Calculated properties

MgScGaO<sub>4</sub> (R3m) (-1.5% (0001) biaxial strain) was studied in r2SCAN meta-GGA (remark: doubtful), where its orientationally averaged effective hole mass (harmonic average) equals 1.503 mₑ. A nanosheet of Hf<sub>2</sub>TiSnS<sub>8</sub> was studied in DFT (PBE), where its orientationally averaged effective hole mass (harmonic average) equals 0.340 mₑ. ordered Ga<sub>0.75</sub>Al<sub>0.25</sub>As<sub>0.75</sub>Sb<sub>0.25</sub> (Pmm2) was studied in rSCAN, where its orientationally averaged effective hole mass (harmonic average) equals 0.133 mₑ. Within r2SCAN meta-GGA, Pb2SSe (P4/nmm) (+1.5% biaxial strain in the (001) plane) is found to have an orientationally averaged effective hole mass (harmonic average) of 0.160 mₑ, a strain energy E<sub>s</sub> of 5.353 meV atom⁻¹ and an average in-plane stress (tensile positive) of 1.995 GPa. MgNiTi<sub>2</sub>O<sub>6</sub> (R3) was studied in DFT (PBEsol) (remark: doubtful), where its orientationally averaged effective hole mass (harmonic average) equals 4.798 mₑ. Within PBE+D3(BJ), ordered WSe<sub>0.25</sub>S<sub>1.75</sub> (Cm) (-2% (100) biaxial strain) is found to have an orientationally averaged effective hole mass (harmonic average) of 0.759 mₑ, a strain energy E<sub>s</sub> of 13.81 meV atom⁻¹ and an average in-plane stress (tensile positive) of -6.326 GPa. TaNb<sub>2</sub>VO<sub>10</sub> (Pm) was studied in PBE+D3(BJ) (remark: doubtful), where its orientationally averaged effective hole mass (harmonic average) equals 2.208 mₑ. Sc2InBN4 (P3m1) was studied in DFT (PBEsol), where its orientationally averaged effective hole mass (harmonic average) equals 0.557 mₑ. ordered Hf<sub>0.5</sub>Zr<sub>0.5</sub>Cl<sub>2</sub>F<sub>2</sub> (P2) was studied in PBE+D3(BJ) (remark: doubtful), where its orientationally averaged effective hole mass (harmonic average) equals 2.056 mₑ. Ta3NbO10 (Amm2) (-3.6% biaxial strain in the (001) plane) was studied in WC (remark: doubtful), where its orientationally averaged effective hole mass (harmonic average) equals 2.018 mₑ. GaBNAs (P-6m2) was studied in DFT-LDA, where its orientationally averaged effective hole mass (harmonic average) equals 0.195 mₑ. Within DFT (PBE), ordered In<sub>0.5</sub>Al<sub>0.5</sub>N (P3m1) is found to have an orientationally averaged effective hole mass (harmonic average) of 0.427 mₑ. Within rev-vdW-DF2, ordered Sn<sub>0.2</sub>Ge<sub>0.8</sub>S<sub>0.2</sub>Te<sub>0.8</sub> (R3m) (remark: doubtful) is found to have an orientationally averaged effective hole mass (harmonic average) of 0.191 mₑ. Within DFT (PBEsol), InGa<sub>2</sub>N<sub>3</sub> (P3m1) (+2.4% strain along [1-100], no Poisson relaxation) is found to have an orientationally averaged effective hole mass (harmonic average) of 0.164 mₑ, a strain energy E<sub>s</sub> of 6.204 meV atom⁻¹ and a longitudinal stress in uniaxial tension (+) or compression (−) of 6.543 GPa. Within TASK, SrGa<sub>2</sub>As<sub>2</sub> (P2<sub>1</sub>/c) (-1% (001) biaxial strain) is found to have an orientationally averaged effective hole mass (harmonic average) of 0.655 mₑ. LiLa2RuO6 (P21/c) (-2.25% biaxial strain in the (010) plane) was studied in DFT (PBE), where its orientationally averaged effective hole mass (harmonic average) equals 2.180 mₑ, its maximum local spin moment equals 1.455 μ_B, its strain energy E<sub>s</sub> equals 6.975 meV atom⁻¹ and its average in-plane stress (tensile positive) equals -3.908 GPa. Experiment gives unstrained LiLa2RuO6 (P21/c) an ordered moment of 2.2 μB (for Ru, give or take 0.2, by neutron diffraction). Within DFT (PBE), ordered Si<sub>0.5</sub>Sn<sub>0.5</sub>O<sub>2</sub> (Cmmm) is found to have an orientationally averaged effective hole mass (harmonic average) of 1.409 mₑ. ordered Hf<sub>0.25</sub>Ti<sub>0.75</sub>O<sub>2</sub> (P2) (+2% (001) biaxial strain) was studied in GFN1-xTB (tight binding), where its orientationally averaged effective hole mass (harmonic average) equals 1.183 mₑ, its strain energy E<sub>s</sub> equals 4.492 meV atom⁻¹ and its average in-plane stress (tensile positive) equals 3.571 GPa. Within DFT (PBE), SnSi<sub>3</sub>CGe<sub>3</sub> (Cm) (-2.25% (001) biaxial strain) (remark: doubtful: the gap is so narrow that the bands may be inverted) is found to have an orientationally averaged effective hole mass (harmonic average) of 0.181 mₑ. Within DFT (PBEsol), La<sub>2</sub>PbHfO<sub>6</sub> (R-3) is found to have an orientationally averaged effective hole mass (harmonic average) of 0.941 mₑ. Within DFT-LDA, w-boron nitride (P6<sub>3</sub>mc) (+3% strain applied along the [0001] axis) is found to have an orientationally averaged effective hole mass (harmonic average) of 0.737 mₑ, a strain energy E<sub>s</sub> of 16.25 meV atom⁻¹ and a longitudinal stress in uniaxial tension (+) or compression (−) of 29.20 GPa. Within DFT (PBEsol), NaLaGe2O6 (I-42m) (remark: doubtful) is found to have an orientationally averaged effective hole mass (harmonic average) of 1.702 mₑ. Within r2SCAN meta-GGA, ordered SnZr<sub>0.5</sub>Ti<sub>0.5</sub>O<sub>3</sub> (P4mm) is found to have an orientationally averaged effective hole mass (harmonic average) of 0.546 mₑ. AgNaClBr (P3m1) was studied in DFT (PBE) (remark: doubtful), where its orientationally averaged effective hole mass (harmonic average) equals 1.085 mₑ.